Calculated properties

crystal; symmetry; system; theory; theoretical direct gap Eg,dir [eV]; experiment
HfO2; P3121, trigonal; -; DFT (r2SCAN); 5.065; HfO2 (phase not stated): smallest direct gap = 5.9 eV
MoSe6Te2W3; -; sheet, uniaxial strain εyy = +1%, y in-plane and ⊥ shortest lattice vector; HSE06@PBE; 1.846; -
moissanite-6H (CSi); -; relaxed from P63mc; revPBE; 3.151; CSi (3C, F-43m): smallest direct gap = 6.0 eV (298 K)
Ge5N8Sn; Pm, monoclinic; -; HSEsol; 3.023; -
MgZn2O3; Imm2; +1.6% biaxial strain in the (001) plane; HSE06@PBE; 3.264; MgZn2O3 (alloy, P63mc): band gap = 3.99 eV (film, optical transmission)
smithsonite (CO3Zn); R-3c, rhombohedral; -1.2% [0001] uniaxial strain; HSE06@PBE; 6.887; -
S7SeSn4; R3m, rhombohedral; -; DFT-PBE; 0.913; -
zinc-blende ZnS; F-43m; +2% biaxial strain in the (111) plane, other dimensions held; WC; 1.958; unstrained ZnS (zincblende, F-43m): band gap = 3.8 eV (direct)
α-ClCs; Pm-3m, cubic; -; GW (G0W0 from PBE); 7.914; band gap = 8.3 eV
HfO4Si; F-43m, cubic; -3.6% uniaxial deformation along [111], cell otherwise fixed; GW (G0W0 from PBE); 7.130; -
Ba2O6ScTa; Pmm2, orthorhombic; -; DFT-PBEsol; 1.582; Ba2O6ScTa (Fm-3m): band gap = 4.66 eV (powder, diffuse reflectance)
CsNaCl2; R-3m; -; GW (G0W0 from PBE); 7.171; -